{"compound": "orthorhombic Ir10TiTa", "space_group": "Pmmm, orthorhombic", "method": "r2SCAN", "formation energy [eV/atom]": -0.48}
{"compound": "K2SiBr6", "space_group": "I4/m", "method": "PBEsol", "formation energy [eV/atom]": -1.32}
{"compound": "tetragonal MgCd3S3Se", "space_group": "P4/mmm, tetragonal", "method": "HSE06", "remark": "doubtful: it includes the strain energy of another functional's geometry", "formation energy [eV/atom]": -0.80}
{"compound": "BaCo2F6", "space_group": "P-31m", "method": "r2SCAN", "formation energy [eV/atom]": -2.90}
{"compound": "Ag6Si2O7", "space_group": "P2/c", "method": "r2SCAN", "formation energy [eV/atom]": -1.31}
{"compound": "Ti2Sn", "space_group": "P63/mmc", "method": "PBEsol", "formation energy [eV/atom]": -0.41}
{"compound": "tetragonal In2Ir2Rh4BC", "space_group": "I4/mmm, tetragonal", "method": "WC", "remark": "doubtful: it includes the strain energy of another functional's geometry", "formation energy [eV/atom]": -0.16}
{"compound": "CdGa4Bi4Se", "space_group": "R3m", "method": "r2SCAN", "formation energy [eV/atom]": -0.16}
{"compound": "UCo4Pb", "space_group": "F-43m", "method": "PBEsol", "formation energy [eV/atom]": 0.06}
{"compound": "SrMg2Ti2O7", "space_group": "P1", "method": "LDA", "remark": "doubtful: it includes the strain energy of another functional's geometry", "formation energy [eV/atom]": -3.49}
{"compound": "trigonal Sn3ZrS5Te3", "space_group": "P3m1, trigonal", "method": "HSE06+D3(BJ)", "remark": "doubtful: it includes the strain energy of another functional's geometry", "formation energy [eV/atom]": -0.62}
{"compound": "orthorhombic AuLi3I4", "space_group": "Amm2, orthorhombic", "method": "r2SCAN", "formation energy [eV/atom]": -1.13}
{"compound": "cubic SbSe2", "space_group": "Pa-3, cubic", "method": "r²SCAN+D3(BJ)", "formation energy [eV/atom]": -0.02}
{"compound": "TaRhCoZn", "space_group": "I-4m2", "method": "PBEsol", "formation energy [eV/atom]": -0.39}
{"compound": "trigonal Zn4HgCdO6", "space_group": "P3m1, trigonal", "method": "HSE06", "remark": "doubtful: it includes the strain energy of another functional's geometry", "formation energy [eV/atom]": -1.18}
{"compound": "tetragonal Ir5WV4", "space_group": "P4/mmm, tetragonal", "method": "TPSS", "remark": "doubtful: it includes the strain energy of another functional's geometry", "formation energy [eV/atom]": -0.45}
{"compound": "cubic tantalum ditelluride", "space_group": "Pa-3, cubic", "method": "HSE06+D3(BJ)", "formation energy [eV/atom]": 0.01}
{"compound": "orthorhombic Pt5W", "space_group": "Amm2, orthorhombic", "method": "LDA", "remark": "doubtful: it includes the strain energy of another functional's geometry", "formation energy [eV/atom]": -0.14}
{"compound": "BiTe", "space_group": "P63/mmc", "method": "PET-OMAD-S (machine-learned potential)", "formation energy [eV/atom]": -0.07, "lab value": "BiTe (P-3m1): formation enthalpy = -34 kJ/mol (298 K, EMF of concentration cells)"}
{"compound": "tetragonal Al2Pd5Y", "space_group": "I4/mmm, tetragonal", "method": "HSE06", "remark": "doubtful: it includes the strain energy of another functional's geometry", "formation energy [eV/atom]": -1.14}
{"compound": "cubic pyrochlore calcium pyrotantalate", "method": "MACE-MPA-0 (machine-learned potential)", "formation energy [eV/atom]": -3.21}
{"compound": "rhombohedral KLaSeTe", "space_group": "R3m, rhombohedral", "method": "TPSS", "formation energy [eV/atom]": -1.71}
{"compound": "trigonal ZrSn4S10", "space_group": "P-3m1, trigonal", "method": "rev-vdW-DF2", "formation energy [eV/atom]": -0.75}
{"compound": "rhombohedral SnMg3SeTe3", "space_group": "R3m, rhombohedral", "method": "MACE-MPA-0 (machine-learned potential)", "formation energy [eV/atom]": -0.74}
{"compound": "Zn4SSeTe2", "space_group": "C2/m", "method": "AM05", "formation energy [eV/atom]": -0.28}
{"compound": "Hf2Co2Ag", "space_group": "P4/mbm", "method": "LDA", "formation energy [eV/atom]": -0.35}
{"compound": "tetragonal NiPb2O3F", "space_group": "P4/nmm, tetragonal", "method": "optB86b-vdW", "remark": "doubtful: it includes the strain energy of another functional's geometry", "formation energy [eV/atom]": -1.40}
{"compound": "stannite CFTS", "method": "PBEsol", "remark": "not the ground state", "formation energy [eV/atom]": -0.35, "lab value": "formation enthalpy = -417.3 kJ/mol (298.15 K, calorimetry of reaction from binary sulfides)"}
{"compound": "monoclinic Mg4Se2I3Br", "space_group": "Cm, monoclinic", "method": "HSE06+D3(BJ)", "formation energy [eV/atom]": -1.55}
{"compound": "Ti5C4O", "space_group": "R-3m", "method": "HSE06", "formation energy [eV/atom]": -1.37}
{"compound": "alpha-quartz SiO2", "space_group": "P3221", "method": "MACE-MPA-0+D3(BJ) (machine-learned potential)", "formation energy [eV/atom]": -3.00, "lab value": "formation enthalpy = -910.94 kJ/mol (alpha quartz)"}
{"compound": "trigonal MgCaSrH6", "space_group": "P3m1, trigonal", "method": "PBEsol", "formation energy [eV/atom]": -0.47}